Computed values

Compound; Symmetry; System; Functional; Remark; EA [eV]; experimental value
TiCl2; Fmm2; sheet, 3 layers; rev-vdW-DF2; -; 3.63; -
hafnium tungsten oxide HfWO4; I41md; (110)-oriented surface, 9.6 Å film; r2SCAN; -; 4.27; -
CdAs2 (cadmium diarsenide); P41212; (001)-oriented surface, 15.4 Å film; PBEsol; -; 3.54; -
ordered MoSe1.75S0.25; R3m; 2D form, 1 layer; HSEsol; doubtful; 3.70; -
Bi2Sb3GaTe9; Cm; 2D form, 1 layer; rVV10; doubtful; 4.97; -
rock-salt tin monoselenide; Fm-3m; (001)-oriented surface, 14.9 Å film; MS1; -; 3.82; SnSe (orthorhombic (GeS-type, Pnma)): electron affinity = 4.03 eV ((100) face, photoemission plus optical absorption)
As2S2Se; -; P-on-As substitution (site 2 of 2) in a sheet, 1 in 8; HISS; doubtful; 3.16; -
ordered MgS0.2Te0.8; I-4m2; (100)-oriented surface, 9.0 Å film; optB86b-vdW; doubtful: the cells may differ in a second way, such as a distortion that only some of them made, so their differences needn't come from the stated change; 3.46; -